Calculated properties

According to r²SCAN, the (110) face of tetragonal VRh4Pt4 (space group I4/mmm) has a vacuum work function of 5.1 eV.
According to HSE, monoclinic CuMgInTe3 (space group Cm) has a calculated direct band gap of 1.36 eV.
Experiment gives CdFe2O4 (Fd-3m) a band gap of 2.3 eV (n-type electrode). According to HSE, spinel CdFe2O4 (space group Fd-3m) has a calculated bandgap of 3.4 eV.
In the lab, SmNi4P2 (Pnnm) shows a volume of 13.60 Å³/atom (diffraction). At the r²SCAN level, tetragonal SmNi4P2 (space group P42/mnm) shows a volume of 13 A^3/atom.